Computed values

compound  space group  system  method  remark  result  experiment
α-LiBO2  -  -1.5% axial strain in the [001] direction  PBEsol  -  unit cell dimension a 5.873 Å; lattice parameter b 4.371 Å; lattice constant c 6.309 Å; density ρ 2.264 g/cm³; average nearest-neighbor distance 1.498 Å; shortest center-to-vertex distance in the O coordination polyhedron 1.332 Å  LiBO2 (monoclinic, infinite BO2 chains, P21/c): a = 5.853, b = 4.346 Å (single crystal, P2_1/c setting, single-crystal XRD, on the paper's own axes); unstrained LiBO2 (P21/c): density = 2.18 g/cm³
Al4S3Se3  P2/m, #10  +0.75% axial strain in the [100] direction  PBEsol+D3(BJ)  -  electron effective mass m* 0.29 m_0  -
Ni2H  R-3m  -1% uniaxial strain along [0001]  PBE  -  net spin moment 0.14 μB per atom  -
HfW  Cmmm, #65  -  PBE  -  V/N 18.5 A^3/atom  -
Li3V2SbO6  C2/m, #12  -  PBE  -  V/N 10.5 A^3/atom  -
WAl12  Im-3  -  SevenNet-0 (machine-learned potential)  -  V/N 16.8 A^3/atom  -
CuCo7  P4/mmm  -  MACE-MPA-0 (machine-learned potential)  -  shear modulus (VRH average) 93.50 GPa; Young's modulus (Voigt–Reuss–Hill average) 241.1 GPa; single-crystal elastic constant C11 336.6 GPa; single-crystal elastic constant C12 76.55 GPa; single-crystal elastic constant C13 155.1 GPa; single-crystal elastic constant C33 269.5 GPa  -
SmLaCrGa6  F-43m, #216  -  PET-OMat-S (machine-learned potential)  -  V/N 19.8 A^3/atom  -
ZrPtSe2Te2  -  free-standing 2D crystal, +1.5% in-plane biaxial strain  r²SCAN  doubtful  ionisation energy 5.15 eV  -
SiC  P-6m2, #187  -  PBEsol  -  density ρ 3.721 g/cm³; average nearest-neighbor distance 2.081 Å; unit cell dimension a 2.837 Å; lattice constant c 2.567 Å; shortest Si–X distance (X any atom) 2.081 Å  SiC (4H, P63mc): density = 3.239 g/cm³ (298 K, from lattice parameters)
Sn2PtS2Se4  -  sheet, +0.8% biaxial strain in its plane  PBEsol  -  EA 4.74 eV  -
Ca2PbSnO6  P4/mmm, #123  -  PBE  doubtful  average DOS within approximately ±0.2 eV of the Fermi level 0.025 states/eV per atom  -
NbMoAl10  R-3, #148  -  PBEsol  -  V/N 15.6 A^3/atom  -
Ga2AlP2As  I-4m2, #119  -  r²SCAN  -  hole effective mass (harmonic mean over directions) 0.241 m_0  -
L12 Ni3Fe  Pm-3m, #221  ε_biax = +3% in the (001) plane, all other strains zero  PBEsol  doubtful  Fermi velocity averaged over the Fermi surface 2.827 10⁵ m/s  -
GdN  Fm-3m, #225  (001) in-plane biaxial strain of -1.5%  PBEsol  -  net spin moment 3.50 μB per atom  unstrained GdN (Fm-3m): saturation moment per atom = 3.3 μB (0 K)
NaSbOSe  R3m, #160  -  PBEsol  -  hole effective mass (harmonic mean over directions) 1.126 m_0  -
In2Al2S3Se  Pm, #6  ε_biax = +1.5% in the (010) plane, all other strains zero  HSE06@PBE  -  computed band gap 2.14 eV  -
RbTiSSe  Pmm2  on the lattice of KTiSSe  PBEsol  -  average DOS within approximately ±0.2 eV of the Fermi level 0.673 states/eV per atom; Fermi velocity averaged over the Fermi surface 1.422 10⁵ m/s; spin polarization ratio near the Fermi energy 75.69 %; largest local spin magnetic moment μ_spin 0.812 Bohr magnetons  -
MnSnCl6  R3, #146  (0001) in-plane biaxial strain of +2%  rev-vdW-DF2  -  electron effective mass m* 1.13 m_0  -
CoPt2NiSi4  Pm  -  r2SCAN+rVV10  -  average DOS within approximately ±0.2 eV of the Fermi level 0.280 states/eV per atom  -
AgPO3  R3m, #160  -  LDA  -  electron effective mass m* 0.43 m_0  -
HfRuTi2O8  P2, #3  lattice fixed to that of HfZrTi2O8  PBE  -  net spin moment 0.17 μB per atom  -
HfZrN2  P4/mmm  -  PET-OMAD-S (machine-learned potential)  -  shear modulus (VRH average) 145.6 GPa; Young's modulus (Voigt–Reuss–Hill average) 366.9 GPa; single-crystal elastic constant C11 437.2 GPa; single-crystal elastic constant C12 224.8 GPa; single-crystal elastic constant C13 101.7 GPa; single-crystal elastic constant C33 564.8 GPa  -
Mn2SSe  P4mm, #99  (001) in-plane biaxial strain of +1%  rVV10  -  net spin moment 0.00 μB per atom  -
Cu2ScGaO4  P-3m1, #164  -  PBE  -  wavenumber of the lowest-lying optical phonon at the Brillouin zone centre (negative if imaginary) 51.82 cm^-1; average high-frequency dielectric constant 5.904; directionally averaged long-wavelength refractive index 2.430  -
ZrSe2  Fm-3m, #225  -  r²SCAN  doubtful  average DOS within approximately ±0.2 eV of the Fermi level 0.260 states/eV per atom  -
Pd2MgNiO4  C2/m, #12  -  PBEsol  -  average DOS within approximately ±0.2 eV of the Fermi level 0.333 states/eV per atom; largest local spin magnetic moment μ_spin 0.000 Bohr magnetons  -
Si2CN4  Aea2, #41  -  PBE+D3(BJ)  -  V/N 13.1 A^3/atom  -
SnPtSe4  P-3m1  -  PBE+D3(BJ)  -  V/N 22.5 A^3/atom  -
LaZn  Pm-3m, #221  lattice fixed to that of YZn  PBEsol  -  incompressibility 89 GPa  -
InGaO3  R32  +3% biaxial strain in the (10-10) plane  HSE06@PBE  -  computed direct band gap 2.918 eV  unstrained InGaO3 (β-Ga2O3 type, C2/m): band gap = 3.3 eV (approximate)